DFT results

ordered MoS0.5SeTe0.5 [P21/m], two-dimensional structure, 1 layer by HSE06@PBE (remark: doubtful) → electron affinity χ 3.35 eV
Li4NH [I41/a], (110) surface, 8.5 Å film by HSE06@PBE → electron affinity χ 1.38 eV
LiCoF4 [P21/c], (010) surface, 4.8 Å film by r2SCAN+rVV10 (remark: not the ground state) → electron affinity χ 7.07 eV
gallite (CuGaS2), (110) surface, 3.8 Å film by LDA → electron affinity χ 3.78 eV
InI, slab model of the (001) surface, about 12 Å thick, with Tl for the outermost In by HSEsol → electron affinity χ 3.40 eV
ordered Hg0.25Zn0.75S [Cm], (010) surface, 5.9 Å film by HSE06@PBE → electron affinity χ 3.73 eV
rock-salt CaTe [Fm-3m], (110) surface, 8.9 Å film by PBE+D3(BJ) → electron affinity χ 2.87 eV [measured: CaTe (Fm-3m): electron affinity 3.53 eV (temperature dependence of conductivity and thermionic emission)]
orthorhombic Ag2SO4 [Fddd], (010) surface, 11.3 Å film by PBEsol → electron affinity χ 4.91 eV
ordered K0.6Na0.4Cl [Immm], (010) surface, 6.1 Å film by LDA → electron affinity χ 1.74 eV
ZnGeN2 [R3m], (11-20) surface, 6.4 Å film by PBEsol → electron affinity χ 4.94 eV
MoO3, two-dimensional structure by PBE → electron affinity χ 6.78 eV
Na2Ag3Cl5 [C2/m], (010) surface, 7.9 Å film by HSEsol → electron affinity χ 2.87 eV
Mg2ZnO3 [Immm], (010) surface, 6.4 Å film by PBE0@PBE → electron affinity χ 2.09 eV
Pb4CdSTe4 [R3m], (11-20) surface, 6.6 Å film by LDA → electron affinity χ 4.54 eV
orthorhombic MgSiN2, (010) surface, 6.5 Å film by PBE → electron affinity χ 2.76 eV
ordered ZnS0.5Se0.5 [Cm], (010) surface, 3.9 Å film by LDA → electron affinity χ 2.86 eV